Simulation summary

According to SevenNet-l3i5 (machine-learned potential), Bi3Mn6SSe2 (#12) (remark: not the ground state) has a volume per atom of 20.3 Å³/atom. According to OFR2, MgZn3S4 (P-43m) (-4.5% biaxial strain in the (001) plane) has a volume per atom of 19.2 Å³/atom. At the DFT (r2SCAN) level, CuGaNi (#38) shows a volume per atom of 14.0 Å³/atom. According to DFT-PBEsol, ordered Mg0.5Cd0.5S (#160) (under uniaxial strain of +1% in the [0001] direction) has a volume per atom of 23.7 Å³/atom. At the rVV10 level, N4Nb2VZr (#156) shows a volume per atom of 10.9 Å³/atom. According to OFR2, HfTaNbIr (F-43m) has a volume per atom of 17.0 Å³/atom. At the DFT-PBEsol level, zirconium molybdate (ZrMo2O8) (#31) ((001) plane strained biaxially by -0.8%) shows a volume per atom of 17.8 Å³/atom. Measurements on unstrained ZrMo2O8 (Pmn21) find a volume of 17.87 Å³/atom (diffraction). At the vdW-DF3-opt1 level, sodium peroxide (NaO) (#194) shows a volume per atom of 12.3 Å³/atom. Experimentally, NaO (P-62m) has a volume of 12.40 Å³/atom (diffraction). At the DFT (r2SCAN) level, ordered K0.5Rb0.5SrBi (#99) shows a volume per atom of 47.1 Å³/atom. According to BEEF-vdW, platinum diselenide (PtSe2) (#12) (remark: doubtful: it relaxed to a cell whose proportions differ from the given one's by over 8%) has a volume per atom of 24.7 Å³/atom. When PtSe2 (P-3m1) is measured, the volume is 20.18 Å³/atom (diffraction). According to DFT (r2SCAN), PtS (P42/m) (-1.5% uniaxial strain along [110]) has a volume per atom of 17.1 Å³/atom. When unstrained PtS (P42/mmc) is measured, the volume is 18.36 Å³/atom (diffraction). At the DFT-PBEsol level, fergusonite LaNbO4 (C2/c) (+1% biaxial strain in the (010) plane) shows a volume per atom of 13.7 Å³/atom. As measured, unstrained LaNbO4 (C2/c) has a volume of 13.85 Å³/atom (diffraction). According to DFT (r2SCAN), Al3Cu2Sr (#191) has a volume per atom of 17.9 Å³/atom. At the DFT (r2SCAN) level, CaLa2Zn3 (#123) shows a volume per atom of 25.9 Å³/atom. At the PET-OMAD-S (machine-learned potential) level, TiAl (Pmma) shows a volume per atom of 15.7 Å³/atom. At the DFT (LDA) level, ZrTaC2 (P-3m1) shows a volume per atom of 11.6 Å³/atom. According to DFT-PBEsol, YAgSn2S4 (P2/m) has a volume per atom of 22.2 Å³/atom. According to HSEsol, Cu3HfS4 (#215) has a volume per atom of 21.1 Å³/atom. At the hybrid DFT (HSE06) level, ordered Sr0.5Ca0.5RuSi (#99) shows a volume per atom of 21.7 Å³/atom. At the DFT-PBEsol level, ordered Sn0.5Ge0.5O2 (#47) (under uniaxial strain of +3% in the [100] direction) shows a volume per atom of 11.0 Å³/atom. At the hybrid DFT (HSE06) level, AgMn2GaTe4 (I-42m) shows a volume per atom of 31.6 Å³/atom. According to DFT (r2SCAN), cadmium tin arsenide (CdSnAs2) (#115) ((001) plane strained biaxially by -1.2%) has a volume per atom of 28.1 Å³/atom. According to DFT (r2SCAN), ZrGeO4 (Cmmm) (-2.25% uniaxial strain along [100]) has a volume per atom of 11.0 Å³/atom. Measurements on unstrained ZrGeO4 (I41/a) find a volume of 10.41 Å³/atom (diffraction). According to DFT (r2SCAN), HfGeO4 (C2/m) has a volume per atom of 12.8 Å³/atom. Experimentally, HfGeO4 (I41/a) has a volume of 10.34 Å³/atom (diffraction). At the TM level, Ca3N2OZn (#123) shows a volume per atom of 15.3 Å³/atom. At the hybrid DFT (HSE06) level, CuHfIr2 (#123) shows a volume per atom of 14.8 Å³/atom. According to hybrid DFT (HSE06), L12 Pd3Ti ((111) plane strained biaxially by -0.75%) has a volume per atom of 14.5 Å³/atom. Measurements on unstrained Pd3Ti (Pm-3m) find a volume of 13.94 Å³/atom (diffraction). At the SOGGA level, sphalerite zinc telluride shows a volume per atom of 27.6 Å³/atom. In experiments on it, the volume is 28.22 Å³/atom (diffraction). At the PET-OMat-S (machine-learned potential) level, Zr2AuZn (Pmmm) shows a volume per atom of 19.2 Å³/atom. At the hybrid DFT (HSE06) level, Ge2TeS2 (Cc) shows a volume per atom of 35.9 Å³/atom. According to PET-MAD-S 1.6 (machine-learned potential), AuSr (#166) has a volume per atom of 36.6 Å³/atom. Experiment gives AuSr (P21/m) a volume of 29.10 Å³/atom (diffraction). At the DFT-PBEsol level, CuRu3V2 (#123) shows a volume per atom of 12.9 Å³/atom.